Calculated properties

r2SCAN gives cubic Al1 Co2 Mn1 [Fm-3m] (+0.8% isotropic strain within the (001) plane) (remark: without LO-TO splitting) a highest phonon wavenumber at q = 0 (without LO–TO splitting) of 355 cm^-1. As measured, unstrained O8 Sr3 V2 (R-3m) has a volume of 14.10 Å³/atom (diffraction). r2SCAN predicts that rhombohedral O8 Sr3 V2 [R-3m] (-3.6% isotropic strain within the (0001) plane) has an atomic volume of 13 Å3/atom. r²SCAN+SOC predicts that orthorhombic ordered Sr2Si0.5Ge0.5O4 [F222] (+0.75% [100]/[001] shear strain) has a calculated bandgap energy of 4.3 eV. r²SCAN-L gives cubic Au3 Ir1 [Pm-3m] a formation enthalpy of 0.3 eV atom⁻¹.